{"compound": "Ru2W", "space_group": "P63/mmc", "method": "DFT (LDA)", "computed energy gap [eV]": 0.00}
{"compound": "MgIn2Se4 (magnesium indium selenide)", "space_group": "I-42m", "method": "DFT-r2SCAN", "a [Å]": 5.816, "c lattice constant [Å]": 11.89, "density [g/cm³]": 4.705, "mean nearest-neighbor separation [Å]": 2.591}
{"compound": "CCu2V2", "space_group": "R-3m", "method": "PET-OMat-S (machine-learned potential)", "E_form [eV per atom]": -0.18}
{"compound": "Al5As4Bi3In2", "space_group": "R3m", "method": "DFT-HSE06", "computed energy gap [eV]": 0.00}
{"compound": "Zn4SnTe5", "space_group": "R-3m", "method": "rev-vdW-DF2", "E_form [eV per atom]": -0.21}
{"compound": "BeO (beryllia)", "space_group": "P42/mnm", "system": "10 GPa", "method": "DFT-r2SCAN", "cell volume per atom [Å³ per atom]": 6.8, "measured": "BeO (P42/mnm) at ambient pressure: volume = 6.97 Å³/atom (diffraction)"}
{"compound": "TiSnTe4", "space_group": "I-4", "method": "PET-OMAD-S (machine-learned potential)", "G_VRH [GPa]": 6.77, "Young's modulus E in the Hill approximation [GPa]": 17.85, "c11 [GPa]": 18.93, "c12 [GPa]": 13.03, "c13 [GPa]": 14.55, "c33 [GPa]": 28.26}
{"compound": "Mo2N3Zr", "space_group": "R32", "method": "SCAN+rVV10", "remark": "doubtful: it includes the strain energy of another functional's geometry", "E_form [eV per atom]": -0.88}
{"compound": "AuCu2La3Mg3Zn3", "space_group": "Imm2", "method": "DFT-PBEsol", "bulk modulus K [GPa]": 65}
{"compound": "CoIrMnSi", "space_group": "F-43m", "system": "12 GPa", "method": "SevenNet-0 (machine-learned potential)", "remark": "without LO-TO splitting", "top zone-centre optical mode [1/cm]": 299}
{"compound": "AlBN2", "space_group": "P-4m2", "method": "DD-RSH-CAM", "computed energy gap [eV]": 5.24}
{"compound": "AlAs6Ga3In2", "space_group": "P1", "system": "lattice fixed to that of In2AlGa3P6", "method": "DFT-PBEsol", "frequency of the lowest Γ-point optical mode (negative values denote imaginary frequencies) [1/cm]": 34.61}
{"compound": "MgRu2Ta", "space_group": "Fm-3m", "method": "rSCAN", "cell volume per atom [Å³ per atom]": 15.1}
{"compound": "AuGa4Ru2", "space_group": "I4/mmm", "method": "DFT-PBEsol", "E_form [eV per atom]": -0.18}
{"compound": "TaAl2Cu", "space_group": "P4/mmm", "method": "DFT-r2SCAN", "mean density of states in a window of roughly ±0.2 eV centred on EF [states/eV per atom]": 0.243, "Fermi velocity averaged over the Fermi surface [10⁵ m/s]": 6.850, "orientationally averaged unscreened plasma frequency [eV]": 5.114, "intraband plasma frequency ωp (E ∥ ab) [eV]": 4.990, "unscreened plasma frequency along c [eV]": 5.351, "mean ρ0 × λ over crystal directions [10⁻¹⁶ Ω m²]": 15.75}
{"compound": "AlCoNbNi", "space_group": "F-43m", "method": "DFT-r2SCAN", "E_form [eV per atom]": -0.41}